DFT results

Sr3La2Pb3 (P63/mcm)
functional: r2SCAN
net moment: 0.00 μB/atom

AgI (No. 150)
functional: r2SCAN
net moment: 0.00 μB/atom

NiBaF₄ (No. 36)
functional: r²SCAN+U
volume: 14.6 Å³/atom
observed: volume = 14.59 Å³/atom (296 K, diffraction)

AuAgRb₂Br₆ (No. 139)
functional: HSE06
computed band gap: 0.71 eV